Simulation summary

O₅WZr (Pmmn, No. 59) by r2SCAN+U => magnetic moment per atom 0.00 μB/atom
Ca2CuZnAl2Sb2O12 (P42/n) by r²SCAN => atomic volume 10.3 Å³ per atom
Mn₂P₁₂W (C2/c, No. 15) by r²SCAN => ion-clamped dielectric constant 19.77, minimum optical vibrational frequency 144 cm-1, highest optical phonon frequency for q → 0 including the nonanalytic term 533 cm-1, average Born effective charge of Mn -6.69 e, greatest of the three principal refractive indices 4.49
AsIn₄Te₃ (Pm3̄m, No. 221) by r²SCAN => bulk modulus K 51 GPa
B₄Mn₂Ta (Immm, No. 71) by r²SCAN => calculated energy gap 0.00 eV
Mg₆NbO₈ (Cmme, No. 67), gap: G0W0 by G0W0 from r2SCAN => calculated minimum direct G0W0 band gap without excitonic effects 2.38 eV
AsNb₃ (Pm3̄n, No. 223) by r2SCAN+rVV10 => atomic volume 16.7 Å³ per atom [experimental value: AsNb3 (P42/n): volume 17.22 Å³/atom (diffraction)]
Ge₃Nd₂Se₅Te₅ (Pmn2₁, No. 31) by vdW-DF3-opt2 (remark: 4f levels left out) => calculated energy gap 0.00 eV
silver aluminum sulfide (P3m1, No. 156) by r2SCAN+rVV10 => density ρ 4.56 g/cm³, cohesive energy E_c 4.11 eV/atom [experimental value: AgAlS2 (chalcopyrite, I-42d): density 3.94 g/cm³]
BiMg₂₃Sr₆ (Fm3̄m, No. 225) by a learned potential, Reuss's bound at 300 K, on a structure that the potential relaxed and DFT didn't => bulk modulus in the Reuss approximation at 300 K computed with a machine-learned force field 27.7 GPa
N₄Si₂W (P6₃/mmc, No. 194) by r²SCAN => magnetic moment per atom 0.00 μB/atom
trifluoramine oxide(210) surface (Pa3̄, No. 205) by r2SCAN+rVV10 => γ_surf 0.09 J m-2
GeTi₃(001) surface (Cmcm, No. 63) by r²SCAN => work function 4.08 eV
NaO₆SbTe (P312, No. 149) by r2SCAN+rVV10 => modulus of rigidity (G) 39 GPa, elastic modulus 100 GPa
CuPo (P3̄m1, No. 164) by r²SCAN => magnetic moment per atom 0.00 μB/atom
O₆TiV₂ (Amm2, No. 38) by HSE06, on the structure from r2SCAN+U, of the electrons alone, at long wavelengths => optical birefringence 0.102, optical refractive index 2.605
Fe₅Ge₂Te₂ (P3̄m1, No. 164) by r²SCAN (remark: the magnetic order is undecided) => magnetic moment per atom 1.27 μB/atom
HgIn₂Se₂ (P3̄m1, No. 164) by r2SCAN+rVV10 => atomic volume 30.3 Å³ per atom
MgNiO₂ (Fd3̄m, No. 227), temperature: 300 by Boltzmann equation in r2SCAN+U => mean relative phonon linewidth at 300 K (BTE, r2SCAN+U) 1.11 %
NiO₄Pd₃ (Cmmm, No. 65) by r2SCAN+U => maximum on-site magnetic moment 1.60 μB, magnetization 0.00 T, absolute spin polarisation at the Fermi level 0.00 %, energy gain of the FM state over the most stable alternative spin configuration -14 meV per magnetic atom
BaPr3Cu4 (R-3m) by r2SCAN+rVV10 (remark: 4f moments left out) => maximum on-site magnetic moment 0.14 μB, magnetization 0.00 T, absolute spin polarisation at the Fermi level 0.00 %, energy gain of the FM state over the most stable alternative spin configuration -30 meV per magnetic atom
aluminum monosulfide (Pnnm, No. 58) by r²SCAN => density ρ 2.06 g/cm³, formation energy ΔE_cp relative to the most competing phases 44 meV atom⁻¹, cohesive energy E_c 4.27 eV/atom
CaTiAu2Sn2 (I-42d) by r²SCAN => modulus of rigidity (G) 43 GPa, elastic modulus 110 GPa
Al₄Co₂O₉ (P3̄, No. 147) by r²SCAN => density ρ 4.83 g/cm³, formation energy ΔE_cp relative to the most competing phases 13 meV atom⁻¹, cohesive energy E_c 5.93 eV/atom